Relaxed structures from a DFT study of S on O's site in Pb2ZrTiO6 (R3m)

They can include metastable forms and reference structures, such as a clean host or a free molecule. Learned potentials proposed many of the starting structures, and made any amorphous part.

A periodic cell (O35Pb12STi6Zr6, charge +2), relaxed in r2SCAN:
60
Lattice="5.7339 -6.621 -4.7477 -2.867 8.2762 -4.7477 5.7339 6.621 4.7477" pbc="T T T"
O 4.192 2.447 -7.575
Ti 2.914 1.636 -6.285
O 5.75 -1.686 -5.257
O 4.278 0.736 -5.329
O 7.121 5.67 -5.286
O 2.915 3.164 -5.188
O 4.416 5.611 -5.244
S 1.468 5.934 -5.172
Pb 2.858 -1.392 -4.967
Pb 5.946 3.324 -4.803
Pb 0.059 3.375 -4.713
Zr 5.749 -0.006 -3.866
Zr 8.637 5.034 -3.884
Zr 3.089 4.627 -3.839
O 2.174 6.548 -3.765
O 4.042 -0.684 -2.955
O 4.238 8.888 -2.871
O 7.164 -0.992 -2.772
O 5.744 1.718 -2.847
O 1.458 4.005 -2.752
O 7.211 4 -2.767
O 8.553 6.706 -2.814
O 1.545 9.046 -2.767
O 7.188 8.994 -2.798
O 4.545 4.121 -2.685
Pb 6.065 -3.308 -2.578
O 2.969 -3.2 -2.592
Pb 5.842 6.89 -2.6
Pb 3.087 1.59 -2.481
Pb 8.661 1.821 -2.395
Pb -0.039 6.559 -2.422
Ti 2.521 -1.493 -1.693
Ti 0.068 3.298 -1.463
Ti 2.85 8.418 -1.461
Ti 8.592 -1.636 -1.433
Ti 5.826 3.381 -1.433
O 4.212 7.266 -0.706
O 2.688 0.066 -0.612
O 1.469 7.351 -0.619
O 7.166 7.367 -0.551
O 4.125 12.545 -0.604
O 8.586 -0.07 -0.458
O 4.368 2.386 -0.526
O 7.206 2.411 -0.454
O 10.028 2.456 -0.499
O 1.364 2.481 -0.423
O 5.755 4.858 -0.392
O 2.902 9.854 -0.403
Pb 5.964 0.276 -0.245
Pb -0.025 0.154 -0.102
Pb 2.815 4.936 -0.047
Zr 5.593 6.71 0.758
Zr 2.933 1.57 0.86
Zr 8.64 1.812 0.997
O 7.087 5.724 1.783
O 2.863 3.35 1.856
O 4.219 5.671 1.925
O 5.623 8.368 1.91
O 4.443 10.788 1.889
Pb 5.506 3.533 2.159

A periodic cell (O35Pb12STi6Zr6, charge +2), relaxed in r2SCAN with forces of up to 0.26 eV/Å left:
60
Lattice="5.7339 -6.621 -4.7477 -2.867 8.2762 -4.7477 5.7339 6.621 4.7477" pbc="T T T"
O 4.106 2.517 -7.623
Ti 2.887 1.699 -6.217
O 5.637 -1.622 -5.349
O 4.413 1.027 -5.27
O 2.738 3.336 -5.271
O 7.245 5.941 -5.303
O 4.551 5.505 -5.182
S 1.815 6.612 -5.175
Pb 5.797 3.357 -5.055
Zr 5.667 -0.053 -3.895
Zr 8.603 4.953 -3.929
Zr 3.058 4.886 -3.695
O 3.914 -0.678 -3.069
O 4.07 9.069 -3.093
O 7.071 -1.233 -2.869
O 7.074 3.978 -2.884
O 1.338 4.21 -2.876
O 0.185 1.715 -2.793
O 4.393 3.691 -2.786
O 8.72 6.639 -2.767
O 1.35 8.802 -2.75
O 7.087 8.895 -2.779
O 3.036 -3.252 -2.611
Pb 2.724 1.62 -2.637
Pb -0.101 6.525 -2.582
Pb 5.838 -3.343 -2.496
Pb 8.534 1.71 -2.541
O 3.139 6.508 -2.485
Pb 5.689 6.857 -2.534
O 6.022 1.349 -2.409
Ti 2.575 -1.54 -1.711
Ti 8.579 -1.711 -1.537
Ti 0.008 3.293 -1.501
Ti 5.804 3.4 -1.525
Ti 2.765 8.214 -1.534
O 2.435 0.143 -0.717
O 2.779 9.975 -0.651
O 8.228 -0.015 -0.624
O 5.617 4.969 -0.598
O 4.492 7.756 -0.579
O 10.163 2.371 -0.468
O 7.295 2.638 -0.463
O 1.523 2.723 -0.491
O 7.333 7.325 -0.425
O 4.428 12.418 -0.431
Pb 6.031 0.477 -0.319
O 4.599 2.195 -0.321
Pb 8.51 5.173 -0.304
O 1.6 7.398 -0.312
Pb 2.686 4.95 -0.122
Pb 5.719 9.96 -0.096
Zr 2.856 1.56 0.811
Zr 5.577 6.666 0.818
Zr 8.684 1.821 0.91
O 6.995 5.52 1.817
O 4.06 5.861 1.88
O 4.335 10.594 1.879
O 3.049 3.268 1.972
Pb 5.562 3.255 2.165
Pb 5.696 6.602 4.674

A periodic cell (O77Pb26STi13Zr13, charge +2), relaxed in r2SCAN:
130
Lattice="11.4679 -3.3105 4.7477 8.6009 1.6552 -9.4954 2.867 8.2762 9.4954" pbc="T T T"
O 9.923 2.57 -7.522
Ti 8.614 1.706 -6.224
O 7.248 0.718 -5.283
O 12.957 0.745 -5.301
O 8.424 3.371 -5.294
O 10.041 0.941 -5.215
Pb 11.498 3.246 -4.842
Zr 11.479 -0.021 -3.887
Zr 17.2 0.1 -3.846
Zr 8.766 4.955 -3.727
O 12.968 -0.977 -2.868
O 18.653 -0.987 -2.864
O 15.676 -0.815 -2.859
O 5.908 1.77 -2.857
O 7.063 4.232 -2.913
O 12.709 4.201 -2.894
O 11.679 1.671 -2.809
O 10.06 3.781 -2.794
O 17.436 1.751 -2.681
Pb 14.158 1.607 -2.509
Pb 8.59 1.756 -2.451
Pb 11.428 6.76 -2.45
Ti 16.905 3.444 -1.706
Ti 14.366 -1.627 -1.492
Ti 5.741 3.34 -1.489
Ti 11.49 3.343 -1.461
O 16.772 5.126 -0.728
O 8.529 -0.019 -0.559
O 14.266 0.007 -0.563
O 2.752 0.069 -0.595
O 7.293 2.624 -0.578
O 13.002 2.588 -0.565
O 10.233 7.74 -0.561
O 10.18 2.323 -0.499
O 4.412 2.416 -0.536
O 15.892 2.471 -0.495
S 19.053 3.369 -0.498
O 11.342 4.974 -0.544
O 13.065 7.367 -0.471
Pb 11.433 0.13 -0.05
Pb 14.296 5.021 -0.066
Pb 8.535 5.075 -0.076
Pb 5.684 -0.009 -0.042
Pb 17.229 0.015 -0.043
Zr 2.842 1.641 0.876
Zr 8.598 1.7 0.892
Zr 14.348 1.684 0.882
Zr 17.2 6.581 0.867
Zr 11.459 6.673 0.873
O 4.333 0.617 1.834
O 15.561 5.898 1.842
O 10.058 0.632 1.874
O 15.822 0.706 1.906
O 7.056 0.873 1.903
O 12.778 0.862 1.855
O 3.11 3.381 1.925
O 14.46 3.414 1.941
O 7.137 5.591 1.944
O 9.841 5.938 1.856
O 11.629 -1.608 2.024
O 8.81 3.381 1.973
O 18.579 5.532 1.965
O 12.833 5.641 1.988
O 11.636 8.37 1.969
O 20.376 3.231 2.234
Pb 5.671 3.366 2.241
Pb 14.341 8.235 2.248
Pb 8.566 8.401 2.244
Pb 8.511 -1.587 2.288
Pb 14.359 -1.568 2.319
Pb 17.149 3.304 2.27
Pb 11.431 3.405 2.261
Ti 5.714 0.022 3.239
Ti 8.599 5.03 3.242
Ti 20.01 4.97 3.217
Ti 11.45 0.029 3.261
Ti 14.325 4.959 3.268
O 5.547 1.692 4.118
O 11.343 1.714 4.134
O 4.437 4.382 4.15
O 7.204 -0.7 4.235
O 17.171 1.675 4.198
O 15.887 4.306 4.178
O 10.208 4.397 4.157
O 8.475 6.637 4.214
O 14.221 6.649 4.164
O 20.04 6.664 4.151
O 10.128 -0.848 4.276
O 12.99 -0.613 4.252
O 1.725 3.882 4.325
O 7.339 4.008 4.275
O 13.024 4.074 4.319
O 18.795 4.066 4.319
Pb 11.479 6.763 4.438
Pb 8.524 1.811 4.489
Pb 14.261 1.659 4.681
Pb 17.246 6.63 4.687
Pb 22.802 6.625 4.678
Pb 5.806 6.724 4.665
Zr 11.418 3.294 5.593
Zr 17.17 3.333 5.649
Zr 5.624 3.394 5.575
Zr 8.632 8.298 5.636
O 9.645 2.706 6.381
O 7.011 2.183 6.519
O 12.823 2.118 6.596
O 15.558 2.612 6.622
O 4.287 7.222 6.635
O 12.792 7.342 6.616
O 7.018 7.551 6.613
O 5.958 5.032 6.705
O 17.355 5.057 6.673
O 10.086 7.212 6.667
Pb 11.449 -0.069 6.943
Pb 8.501 5.013 6.93
O 11.709 4.748 7.006
Pb 14.343 4.997 6.98
Ti 11.503 6.74 7.918
Ti 14.279 1.593 7.963
Ti 5.762 6.659 8.025
O 13.939 3.326 8.841
O 15.871 5.651 8.969
O 12.99 5.91 8.999
O 18.713 5.905 8.961
O 7.296 6.078 8.983
O 10.269 5.545 9.078
Pb 11.748 3.878 9.167
Zr 14.426 5.067 10.387
O 12.664 4.154 11.17
O 8.786 6.68 11.393

A periodic cell (O35Pb12STi6Zr6, charge +2), relaxed in HSE06 with forces of up to 0.12 eV/Å left:
60
Lattice="5.7339 -6.621 -4.7477 -2.867 8.2762 -4.7477 5.7339 6.621 4.7477" pbc="T T T"
O 4.12 2.492 -7.635
Ti 2.892 1.705 -6.197
O 5.657 -1.634 -5.366
O 4.398 0.987 -5.295
O 2.788 3.32 -5.275
O 7.226 5.915 -5.318
O 4.556 5.506 -5.197
S 1.834 6.633 -5.193
Pb 5.783 3.369 -5.014
Zr 5.665 -0.063 -3.888
Zr 8.6 4.951 -3.918
Zr 3.057 4.9 -3.67
O 3.933 -0.685 -3.084
O 4.074 9.076 -3.13
O 7.072 -1.248 -2.898
O 7.08 3.972 -2.891
O 1.359 4.187 -2.892
O 0.164 1.721 -2.812
O 4.41 3.714 -2.781
O 8.704 6.636 -2.794
O 7.089 8.916 -2.797
O 1.349 8.809 -2.744
O 3.006 -3.237 -2.633
Pb 2.707 1.627 -2.592
Pb -0.101 6.527 -2.558
Pb 5.85 -3.339 -2.47
Pb 8.524 1.712 -2.512
O 3.128 6.516 -2.495
Pb 5.692 6.898 -2.505
O 6.025 1.326 -2.42
Ti 2.55 -1.534 -1.701
Ti 8.579 -1.721 -1.518
Ti 0.01 3.291 -1.481
Ti 5.812 3.422 -1.517
Ti 2.747 8.209 -1.518
O 8.211 -0.033 -0.658
O 2.455 0.135 -0.712
O 2.787 9.963 -0.658
O 5.649 4.954 -0.59
O 4.478 7.737 -0.582
O 10.152 2.395 -0.484
O 7.294 2.612 -0.495
O 1.507 2.699 -0.511
O 7.323 7.345 -0.452
O 4.4 12.433 -0.464
Pb 6.032 0.489 -0.334
O 4.606 2.185 -0.328
Pb 8.511 5.203 -0.271
O 1.586 7.402 -0.34
Pb 2.685 4.931 -0.079
Pb 5.714 9.955 -0.045
Zr 2.87 1.548 0.828
Zr 5.566 6.67 0.829
Zr 8.685 1.844 0.916
O 7.02 5.568 1.819
O 4.068 5.843 1.864
O 4.349 10.618 1.857
O 3.036 3.261 1.951
Pb 5.553 3.246 2.197
Pb 5.709 6.603 4.724

A periodic cell (O35Pb12STi6Zr6, charge +2), relaxed in DD-RSH-CAM with forces of up to 0.14 eV/Å left:
60
Lattice="5.7339 -6.621 -4.7477 -2.867 8.2762 -4.7477 5.7339 6.621 4.7477" pbc="T T T"
O 4.14 2.463 -7.637
Ti 2.893 1.716 -6.203
O 5.699 -1.647 -5.373
O 4.37 0.903 -5.334
O 2.855 3.292 -5.266
O 7.19 5.843 -5.332
O 4.543 5.488 -5.235
S 1.842 6.64 -5.194
Pb 5.767 3.413 -4.96
Pb 8.603 8.243 -4.731
Zr 5.661 -0.068 -3.882
Zr 8.601 4.949 -3.912
Zr 3.058 4.922 -3.643
O 3.947 -0.689 -3.075
O 4.118 9.067 -3.139
O 7.08 -1.257 -2.919
O 7.099 3.954 -2.864
O 1.393 4.155 -2.892
O 0.137 1.746 -2.846
O 4.443 3.755 -2.774
O 8.678 6.652 -2.848
O 7.11 8.95 -2.805
O 2.953 -3.196 -2.656
O 1.389 8.845 -2.744
Pb 2.666 1.645 -2.548
Pb 8.501 1.712 -2.48
Pb -0.114 6.53 -2.51
O 3.112 6.537 -2.504
Pb 5.684 6.961 -2.494
Pb 5.89 -3.33 -2.424
O 6.031 1.306 -2.432
Ti 2.537 -1.526 -1.706
Ti 8.579 -1.727 -1.531
Ti -0.004 3.289 -1.47
Ti 5.809 3.429 -1.513
Ti 2.735 8.199 -1.508
O 8.205 -0.069 -0.694
O 2.467 0.134 -0.708
O 5.69 4.935 -0.57
O 4.464 7.706 -0.581
O 2.805 9.951 -0.648
O 10.124 2.426 -0.503
O 7.271 2.535 -0.511
O 1.484 2.664 -0.529
O 7.306 7.361 -0.498
O 4.328 12.473 -0.519
O 4.601 2.17 -0.361
O 1.558 7.402 -0.371
Pb 6.055 0.516 -0.331
Pb 8.499 5.27 -0.243
Pb 2.659 4.889 -0.058
Pb 5.719 9.929 0.005
Zr 2.895 1.529 0.84
Zr 5.544 6.655 0.834
Zr 8.701 1.882 0.93
O 7.058 5.654 1.803
O 4.381 10.663 1.842
O 3.007 3.263 1.917
O 4.08 5.803 1.867
Pb 5.553 3.228 2.253

A periodic cell (O35Pb12STi6Zr6, charge +3, atomic moments summing to 0.8 μB), relaxed in r2SCAN with forces of up to 0.14 eV/Å left:
60
Lattice="5.7339 -6.621 -4.7477 -2.867 8.2762 -4.7477 5.7339 6.621 4.7477" pbc="T T T"
O 2.998 0.066 -7.498
O 4.15 2.566 -7.539
Ti 2.923 1.544 -6.335
S 1.616 4.387 -5.869
O 7.18 5.854 -5.27
O 5.565 -1.64 -5.248
O 4.227 0.988 -5.162
O 2.71 3.365 -5.205
O 4.306 5.83 -5.221
Pb 3.081 -1.712 -4.954
Pb 5.838 3.263 -4.827
Zr 5.738 0.028 -3.869
Zr 8.548 5.017 -3.883
Zr 3.04 5.038 -3.752
Pb 6.203 -3.118 -3.057
O 2.743 6.792 -2.85
O 7.19 8.85 -2.942
O 7.167 -0.898 -2.794
O 4.152 -0.812 -2.791
O 5.676 1.744 -2.784
O 4.37 4.03 -2.769
O 7.089 4.097 -2.782
O 4.276 9.065 -2.805
O 1.356 4.247 -2.725
O 1.557 9.219 -2.727
Pb 0.005 6.377 -2.569
Pb 3.125 1.696 -2.522
Pb 5.793 6.899 -2.527
Pb 8.648 1.62 -2.42
Ti 2.62 -1.489 -1.669
Ti 0.092 3.298 -1.618
Ti 8.63 -1.622 -1.487
Ti 5.806 3.354 -1.463
Ti 2.75 8.232 -1.541
O 7.128 7.468 -0.575
O 8.519 0.031 -0.539
O 7.116 2.417 -0.485
O 1.354 2.481 -0.466
O 4.277 2.498 -0.51
O 10.014 2.515 -0.509
O 1.38 7.528 -0.499
O 4.254 7.487 -0.536
O 2.872 9.952 -0.497
O 4.424 12.375 -0.474
O 2.943 -0.092 -0.418
O 5.649 4.916 -0.406
Pb 5.967 0.111 -0.191
Pb -0.01 0.155 -0.13
Pb 3.097 4.899 -0.106
Pb 5.22 9.743 -0.071
Zr 5.721 6.649 0.809
Zr 2.932 1.556 0.86
Zr 8.65 1.753 0.924
O 2.848 3.429 1.871
O 8.456 3.555 1.853
O 4.157 5.832 1.915
O 5.639 8.419 1.92
O 4.355 10.769 1.936
O 7.092 5.917 2.094
Pb 5.713 3.218 2.243

A periodic cell (O35Pb12STi6Zr6, charge +3, atomic moments summing to 0.8 μB), relaxed in r2SCAN with forces of up to 0.10 eV/Å left:
60
Lattice="5.7339 -6.621 -4.7477 -2.867 8.2762 -4.7477 5.7339 6.621 4.7477" pbc="T T T"
O 4.178 2.448 -7.522
Ti 2.887 1.673 -6.205
S 2.79 6.33 -5.859
O 5.713 -1.631 -5.256
O 4.17 0.804 -5.206
O 2.669 3.29 -5.2
O 7.112 5.846 -5.224
O 4.221 5.856 -5.225
Pb 3.127 -1.69 -5.096
Pb 5.907 3.159 -4.886
Zr 8.67 4.898 -3.887
Zr 5.745 -0.056 -3.849
Zr 2.893 4.847 -3.707
Pb 5.65 -3.741 -3.123
O 4.089 -0.791 -2.864
O 7.416 -0.755 -2.93
O 1.181 4.216 -2.894
O 7.228 9.088 -2.857
O 5.758 1.713 -2.799
O 7.015 4.142 -2.828
O 8.44 6.694 -2.824
O 1.506 9.134 -2.831
O 4.311 3.974 -2.734
O 2.715 6.64 -2.702
O 4.214 9.07 -2.737
O 3.025 -3.262 -2.636
Pb 5.975 6.584 -2.608
Pb 8.51 1.539 -2.539
Pb 3.086 1.554 -2.515
Pb 0.105 6.55 -2.468
Pb 2.676 11.46 -2.458
Ti 2.61 -1.586 -1.723
Ti 8.74 -1.579 -1.609
Ti -0.012 3.223 -1.645
Ti 5.771 3.405 -1.519
Ti 2.854 8.182 -1.502
O 5.659 5 -0.559
O 7.02 7.534 -0.598
O 2.907 -0.064 -0.52
O 8.607 0.033 -0.539
O 4.343 2.418 -0.503
O 7.142 2.524 -0.47
O 1.423 2.57 -0.492
O 1.277 7.57 -0.541
O 2.69 9.945 -0.513
O 4.324 12.45 -0.451
O 10.075 2.58 -0.398
O 4.133 7.493 -0.368
Pb 5.882 9.784 -0.308
Pb 2.8 4.843 -0.113
Pb 2.797 14.691 -0.107
Pb 5.692 0.489 -0.016
Zr 2.808 1.594 0.845
Zr 5.688 6.638 0.774
Zr 8.54 1.678 0.885
O 2.929 3.407 1.907
O 7.122 5.726 1.932
O 5.707 8.392 1.902
O 4.297 5.763 2.001
O 4.237 10.729 2.123
